Calculated properties

1. Bi2 S3 Sb2 Se3 (space group Cm, No. 8): PBE+D3(BJ) density 6.316 g/cm³, mean NN distance 2.739 Å, a-axis lattice constant 18.86 Å, lattice parameter b 4.009 Å, c 6.963 Å, lattice angle β of the conventional cell 96.68 deg
2. Bi2 Ni3 Sn2 (space group C2/m, No. 12): DFT (PBEsol) heat of formation -0.1 eV atom⁻¹
3. rock-salt MgS (space group Fm-3m), (001) surface, 7.8 Å film: RPBE+D3 electron affinity (EA) 2.5 eV
4. Sn2CdSeTe2 (space group P3m1), P substituting for Se, 1 in 4: DFT (PBEsol) (remark: doubtful) DOS near EF (about ±0.4 eV) 0.278 states/eV per atom
5. Hf2 S1 Se1 Te2 (space group Cm, No. 8), neutral tellurium interstitial (Te_{i}), 36-atom host supercell: DFT (r2SCAN) DOS near EF (about ±0.4 eV) 0.125 states/eV per atom
6. VFe (space group Pm-3m), (110) surface, 8.0 Å film: DFT (PBEsol) net magnetization 0.1 μB/atom
7. 3R-MoSe2 (space group R3m), sheet, 1 layer: rev-vdW-DF2 IP 5.5 eV
8. Al4 As5 Ga2 P1 (space group P3m1, No. 156), substitutional mercury impurity at the gallium site (Hg_{Ga}) (site 1 of 2), 12.5% Hg substitution: DFT (PBE) (remark: doubtful: the moment doesn't fit the electron count, so bands are partly filled on this k-mesh) net magnetic moment of the simulation cell (spin only) 0.551 Bohr magnetons, maximum local spin moment 0.057 Bohr magnetons
9. rutile VO2 (space group P42/mnm, No. 136), substitutional indium impurity at the vanadium site (In_{V}), 1 out of 8: DFT (PBE) a-axis lattice constant 4.615 Å, c 2.916 Å, average distance from the dopant site to its 6 nearest neighbors 2.150 Å, lattice volume change on a per-atom basis 3.711 %
10. Ni1 Pd1 Si1 (space group P31m, No. 157), substitutional germanium impurity at the silicon site (Ge_{Si}) (next to 6 Ni and 3 Pd), 1 out of 9: DFT (r2SCAN) a-axis lattice constant 6.086 Å, c 3.526 Å, average distance from the dopant site to its 9 nearest neighbors 2.411 Å, lattice volume change on a per-atom basis 0.855 %
11. ordered Ge0.1Si0.9 (space group Cm, No. 8), neutral antisite germanium on the silicon sublattice (Ge_{Si}) (site 2 of 9), 30-atom supercell, Ge-rich conditions: vdW-DF2 (remark: doubtful: it includes the strain energy of another functional's geometry) energy of formation 0.3 eV
12. SnSiGe4C6 (space group Cm): SCAN directional harmonic mean hole mass ⟨1/mh*⟩⁻¹ 0.380 mₑ
13. S1 Sb2 Te2 (space group R3m, No. 160), two-dimensional crystal, 2 ML: HSE03 calculated bandgap 0.5 eV
14. HfTi2ZrS8 (space group P2/m), As substituting for S (next to 2 Hf and 1 Ti), 6.25% As: PBE+D3(BJ) (remark: doubtful) net magnetic moment of the simulation cell (spin only) 0.339 Bohr magnetons, maximum local spin moment 0.070 Bohr magnetons
15. Cd3 Mg1 S4 Se2 Zn2 (space group P3m1, No. 156), neutral antisite zinc on the selenium sublattice (Zn_{Se}) (next to 1 Mg and 3 Zn), 36-atom host supercell: DFT (PBE) average displacement of first-nearest-neighbor atoms away from the defect site 0.100 Å, max. displacement of host atoms 0.196 Å
16. PtIn2 (space group Fm-3m), Pd substituting for Pt, 1 in 8: DFT (r2SCAN) DOS near EF (about ±0.4 eV) 0.397 states/eV per atom
17. Ge2NCl (space group Pmn21), sheet, 2 layers: rev-vdW-DF2 electron affinity (EA) 4.8 eV
18. Ge1 O8 Si1 Zr2 (space group Pm, No. 6): vdW-DF2 calculated bandgap 1.6 eV
19. Se2 Sn1 Zn1 (space group R3m, No. 160): PBE+D3(BJ) heat of formation -0.4 eV atom⁻¹
20. P1 W1 (space group P-6m2, No. 187), neutral antisite phosphorus on the tungsten sublattice (P_{W}), 36-atom supercell, W-rich conditions: DFT (PBEsol) energy of formation 3.6 eV
21. Nb1 W2 (space group I4/mmm, No. 139), (001) surface plane, 19.4-Å-thick slab: DFT (PBE) DOS near EF (about ±0.2 eV) 1.034 states/eV per atom
22. Cl1 H1 Sr1 (space group P4/nmm, No. 129): PBEsol+D3 mean atomic volume 18 A^3/atom [expt.: volume = 19.55 Å³/atom (diffraction)]
23. SnCuO2 (space group P4mm): rVV10 mean Fermi velocity ⟨vF⟩ 3.729 10⁵ m/s
24. Co1 Nb2 Ru3 Ti2 (space group Fmmm, No. 69): MACE-MPA-0 (machine-learned potential) heat of formation -0.4 eV atom⁻¹